Calculated properties

sulvanite VCu3S4 (space group P-43m)
functional: r2SCAN+rVV10
volume per atom: 19.0 Å^3/atom
experiment: volume = 19.59 Å³/atom (diffraction)

Sn2Pd (space group I41/acd)
functional: r2SCAN0
formation energy from the elements: -0.39 eV/atom
experiment: formation enthalpy = -150 kJ/mol (at 300 K, by direct drop calorimetry)

rocksalt LiCl (space group Fm-3m)
functional: PBE0
electronic dielectric constant: 2.83
experiment: electronic permittivity = 2.75 (NaCl structure, 290 K)

HoRh (space group Pm-3m)
functional: BLYP
remark: 4f moments left out
Rh spin magnetic moment ms: 0.00 μB

SnTi2C MAX phase
functional: optB86b-vdW
formation energy from the elements: -0.80 eV/atom

NaCl-type YS
functional: r2SCAN+rVV10
P-wave velocity: 5.94 km s⁻¹
transverse sound velocity: 3.21 km s⁻¹
Debye temperature: 366 K
experiment: longitudinal speed of sound = 5.79 km/s (from the elastic constants, on a single crystal), transverse speed of sound = 3181 m/s (NaCl type, polycrystal), Debye temperature = 370 K (from elastic constants, calculated from measured sound velocities, sound velocity)

In2Na2GeSe6 (space group Cc)
functional: HSE06 hybrid DFT
lattice parameter along the a axis: 12.738 Å
cell length b: 8.355 Å
c-axis lattice parameter: 12.990 Å
β: 108.39 degrees

NaCl-type HoN
functional: PBE+D3
volume per atom: 14.2 Å^3/atom
experiment: volume = 14.47 Å³/atom (diffraction)

LiSrAlF6 (space group P-31c)
functional: BLYP
compression modulus: 56 GPa

beta-Mo2Bi2O9
functional: rev-vdW-DF2
volume per atom: 14.9 Å^3/atom
experiment: volume = 14.81 Å³/atom (diffraction)

Hg3AsS4Cl (space group P63mc)
functional: r2SCAN-L
formation energy from the elements: -0.30 eV/atom

211 MAX phase AlV2C
functional: HSEsol
formation energy from the elements: -0.65 eV/atom
experiment: formation enthalpy = -188 kJ/mol (give or take 0.037, at 298 K, from a reaction's equilibrium temperature)

Nd2Te3 (space group Pnma)
functional: DFT (PBE)
volume per atom: 33.0 Å^3/atom
experiment: volume = 31.72 Å³/atom (153 K, diffraction)

spinel Sn3N4
functional: rev-vdW-DF2
volume per atom: 13.4 Å^3/atom

1T-TiSe2 (space group P-3m1)
functional: HSE06+D3
lattice parameter along the a axis: 3.469 Å
c-axis lattice parameter: 5.815 Å
experiment: a = 3.534 Å

CdI2-type CoI2
functional: r2SCAN+D4
theoretical band gap: 1.10 eV

rocksalt MgS
functional: PET-OMat, Reuss's bound at 300 K, on a structure that the potential relaxed and DFT didn't
compression modulus: 70 GPa
experiment: bulk modulus = 78.9 GPa

CaSnO3 (space group Pnma)
functional: optB86b-vdW
formation energy from the elements: -2.45 eV/atom

cubic BP
functional: RPBE
TO phonon frequency at Γ: 791 1/cm
experiment: zone-centre TO phonon = 24.6 THz

Heusler GaHfPd2
functional: OFR2
lattice parameter along the a axis: 6.343 Å

Mg10Si3O14(OH)4 (space group Pnn2)
functional: vdW-DF3-opt2
formation energy from the elements: -2.66 eV/atom
experiment: Mg10Si3O14(OH)4 (superhydrous B, Pnnm): formation enthalpy = -9328 kJ/mol (298 K, drop-solution calorimetry)

W2BiSmO9 (space group Pnma)
functional: HSE06, corrected for spin-orbit coupling
remark: 4f levels left out
theoretical band gap: 4.19 eV

orthorhombic CrB
functional: HSE06+D3
formation energy from the elements: -0.20 eV/atom
experiment: formation enthalpy = -75.4 kJ/mol (orthorhombic)

CoF2 (space group P42/mnm)
functional: r2SCANh
compression modulus: 120 GPa
experiment: bulk modulus = 110.41 GPa (rutile, 298 K, adiabatic, Hill average from single-crystal elastic constants, ultrasonic pulse)

In2BaO4 (space group P21/c)
functional: optB88-vdW
volume per atom: 15.1 Å^3/atom
experiment: volume = 14.68 Å³/atom (diffraction)

orthorhombic Ag2SO4 (space group Fddd)
functional: vdW-DF3-opt2
volume per atom: 13.7 Å^3/atom
experiment: volume = 13.40 Å³/atom (diffraction)

chalcopyrite AgAlS2 (space group I-42d)
functional: MS2
lattice parameter along the a axis: 5.715 Å
c-axis lattice parameter: 10.342 Å
experiment: a = 5.707, c = 10.28 Å (chalcopyrite, 298 K)

InBa2SbSe5 (space group Cmc21)
functional: DFT (PBE)
lattice parameter along the a axis: 4.340 Å
cell length b: 19.343 Å
c-axis lattice parameter: 13.302 Å
experiment: a = 4.305, b = 18.968, c = 13.034 Å (153 K, diffraction, on the paper's own axes)

ZnNa2Ge2S6 (space group Cc)
functional: HSE06 hybrid DFT
remark: it relaxed far from the starting structure
lattice parameter along the a axis: 7.446 Å
cell length b: 12.496 Å
c-axis lattice parameter: 11.704 Å
β: 102.89 degrees

lawrencite (FeCl2) (space group R-3m)
functional: r2SCANh
volume per atom: 22.6 Å^3/atom
experiment: volume = 21.91 Å³/atom (diffraction)

ZnLa2BaO5 (space group I4/mcm)
functional: r2SCANh
formation energy from the elements: -3.09 eV/atom

Fe7C3 (space group Pnma)
functional: HSE06+D3
Fe spin magnetic moment ms: 3.12 μB